Computed values

When defect chalcopyrite zinc selenogallate (at the r2SCAN geometry) is calculated with mBJ, the computed bandgap energy is 2.6 eV. Experimentally, it has a band gap of 2.2 eV (defect chalcopyrite, 298 K, approximate).
When molybdenum(V) fluoride in C2/m is calculated with GGA-PBE (remark: it relaxed far from the starting structure), the E_f is -2.5 eV per atom. In experiments on it, the formation enthalpy is -1387 kJ/mol, or -2.396 eV/atom (alkaline hydrolysis calorimetry).
We ran optB86b-vdW on Zn3P2S8 in P-4n2 and found that its computed smallest valence-to-conduction band separation at the same k-point is 2.25 eV. Measurements on it find a band gap of 3.12 eV (optical).
We ran r²SCAN+D3 on β-iron monoselenide in P4/nmm and found that its longitudinal sound velocity is 3.13 km/s, its v_T is 1.88 km/s and its Debye temp. is 212 K. When it is measured, the Debye temperature is 200 K (roughly, from the speeds of sound, on a single crystal).
When Lu5Ge3 in P63/mcm is calculated with r²SCAN0, the cell length a is 8.266 Å and the lattice parameter c is 6.216 Å. When Lu5Ge3 (P63/mcm) is measured, a = 8.24, c = 6.17 Å (hexagonal).
We ran LDA on Li2TiGeO5 in P4/nmm and found that its E_f is -2.6 eV per atom.
We ran vdW-DF-cx on alpha-germanium(II) telluride in R3m and found that its E_f is -0.1 eV per atom. Experiment gives it a formation enthalpy of -0.174 eV/atom.
When kesterite-type CZGeS (at the r2SCAN geometry) is calculated with LC-ωPBE, the computed smallest valence-to-conduction band separation at the same k-point is 6.74 eV. When it is measured, the band gap is 1.85 eV (kesterite, direct).
We ran rVV10 on lanthanum nickel dicarbide in Amm2 and found that its mean atomic volume is 14 Å3/atom.
We ran r²SCAN0 on Ni3S2 in R32 and found that its mean atomic volume is 15 Å3/atom. Measurements on Ni3S2 (R32) find a volume of 13.60 Å³/atom (diffraction).
We ran MS2 on Ba3GeS5 in Pnma and found that its E_f is -1.8 eV per atom.
We ran r²SCAN on cubic potassium metatantalate and found that its aggregate shear modulus is 135 GPa, its isotropic Young's modulus is 334 GPa, its orientation-averaged Poisson's ratio is 0.234, its stiffness matrix element C11 is 462 GPa, its stiffness matrix element C12 is 82.9 GPa and its stiffness matrix element C13 is 82.9 GPa. Measurements on it find a shear modulus of 124 GPa, a Young's modulus of 316 GPa, a Poisson's ratio of 0.27, a C11 of 393.6 GPa and a C12 of 102.7 GPa (cubic perovskite, single crystal, Brillouin scattering).
When Sn4As3 in R-3m is calculated with r²SCAN, the E_f is -0.1 eV per atom.
We ran PBE+D3 on Al2Fe3Si4 in Cmcm and found that its spin contribution to the Fe magnetic moment is 0.00 μ_B.
We ran LAK on rhombohedral tetraboron carbide (at the r2SCAN geometry) and found that its computed bandgap energy is 2.0 eV. In experiments on it, the band gap is 2.09 eV (optical measurements).
When spinel-type potassium mercuricyanide is calculated with vdW-DF3-opt2, the cell length a is 12.741 Å. Experimentally, it has a = 12.76 Å (spinel).